When cubic CrGa4 [Im-3m] is calculated with HISS, the volume is 17.2 Å³/atom.
We ran rev-vdW-DF2 on rhombohedral Mg2Pt3As [R-3m] and found that its density of states within about 0.2 eV of the Fermi level is 0.324 states/eV per atom.
When rhombohedral KGdTe2 [R-3m] (+0.8% uniaxial strain along [0001]) is calculated with r²SCAN, the volume is 36.5 Å³/atom. Experimentally, unstrained KGdTe2 (R-3m) has a volume of 35.66 Å³/atom (diffraction).
We ran r²SCAN on TiAu2Cu [P4/mmm] and found that its density of states within about 0.2 eV of the Fermi level is 0.484 states/eV per atom, its mean Fermi velocity is 5.359 10⁵ m/s, its spin polarisation near the Fermi level is 26.40 % and its largest spin moment on one atom is 0.732 μB.
We ran GGA-PBEsol on ZrAuPdAl [F-43m] and found that its density of states within about 0.2 eV of the Fermi level is 0.449 states/eV per atom, its mean Fermi velocity is 5.677 10⁵ m/s, its shear modulus (Hill average) is 11.41 GPa, its Young's modulus (Hill average) is 33.45 GPa, its Drude plasma energy (mean over directions) is 4.904 eV and its resistivity times mean free path, ρλ (mean over directions) is 12.75 10⁻¹⁶ Ω m².
We ran MACE-MPA-0 (machine-learned potential) on BaAgSi2P3 [P21/m] (remark: without LO-TO splitting) and found that its top optical phonon is 394 cm-1.
When tetragonal SrCuSn2Si [I4mm] is calculated with PET-OMat-S (machine-learned potential), the energy of formation is -0.28 eV/atom.
We ran r²SCAN on orthorhombic In4AlP5 [Imm2] and found that its static permittivity is 11.9.
We ran r²SCAN on AgP2 [P21/c] (+2% biaxial strain in the (100) plane) and found that its energy relative to the unstrained cell is 6.363 meV/atom and its mean in-plane stress, positive in tension is 2.639 GPa.
When triclinic InBi2AsTa4O16 [P1] is calculated with DD-r2SCANH, the calculated band gap is 4.56 eV.
When monoclinic Cd2Zn2Se3Te [C2] is calculated with vdW-DF, the energy of formation is -0.64 eV/atom.
When tetragonal YScGa2N4 [P4/mmm] is calculated with rVV10, the volume is 12.1 Å³/atom.
When monoclinic Ag2CdGeS2Te2 [C2] is calculated with LDA, the volume is 25.7 Å³/atom.
When CsRbNa2Ti2O6 [Amm2] (+3.6% uniaxial strain along [100], other dimensions held) is calculated with r²SCAN, the static permittivity is 12.4.
We ran rVV10 on VSnS2Se2 [P-3m1] (-1% biaxial strain in the (0001) plane) and found that its density of states within about 0.2 eV of the Fermi level is 0.293 states/eV per atom, its spin polarisation near the Fermi level is 77.32 %, its largest spin moment on one atom is 1.188 μB, its energy relative to the unstrained cell is 1.830 meV/atom and its mean in-plane stress, positive in tension is -1.360 GPa.
When Au2Pd2SnSb [R3m] is calculated with GGA-PBEsol, the energy of formation is -0.14 eV/atom.